| Compound | Space group | Case | measured | Functional | Volume [Å3/atom] |
|---|---|---|---|---|---|
| Ga3Al2AsNP3 | C2221 | +1.5% biaxial strain in the (001) plane | - | DFT-r2SCAN | 18.7 |
| indium gallium phosphide (In3GaP4) | I-42m | - | - | DFT-PBEsol | 24.0 |
| gallium aluminum phosphide (Ga4AlP5) | R3m | +2.4% biaxial strain in the (0001) plane | - | DFT-PBEsol | 20.9 |
| indium gallium aluminum antimonide (InGaAl6Sb8) | Cm | - | - | DFT-HSE06 | 30.0 |
| indium fluoride (InF3) | Pm-3m | - | InF3 (R-3c): volume 15.19 Å³/atom (diffraction) | PET-OMAD-S (machine-learned potential) | 17.8 |
| Ge1 N1 Sc3 | Pm-3m | at 6 GPa | - | DFT-PBEsol | 15.3 |
| TiW2Mo4Al | R3m | R3m order with 50% unlike pairs | - | DFT-r2SCAN | 15.6 |
| C4H8N3O4As | P1 | at 0.5 GPa | - | PET-MAD-S 1.6+D3(BJ) (machine-learned potential) | 9.4 |
| AgAlSTe | C2 | C2 order | - | DFT-PBEsol | 24.7 |
| C6H4Br2O2S | Pc | - | - | PET-MAD-S 1.6+D3(BJ) (machine-learned potential) | 13.7 |
| Ge5SSe2Te2 | R-3m | at 2 GPa | - | DFT-r2SCAN | 22.6 |
| Cr-Pt-Ag-Au compound Cr2Pt2AgAu3 | Fmmm | - | - | DFT-r2SCAN | 16.2 |